DFT results

lithium aluminum selenide (LiAlSe2) (I-42d, no. 122) by MS-B86bl => volume 24.0 Å³/atom
Ba$_2$CuZnGe$_2$ (P$\bar{6}$m2) by GGA-PBEsol => volume 25.9 Å³/atom
TiAg (P-3m1), 4 + 4 superlattice by DFT-LDA => volume 16.1 Å³/atom [experimental value: TiAg (P4/mmm): volume = 17.17 Å³/atom (diffraction)]
Na$_2$MnSnS$_4$ (I$\bar{4}$), biaxially strained by +1% in the (001) plane by r2SCAN meta-GGA => volume 25.3 Å³/atom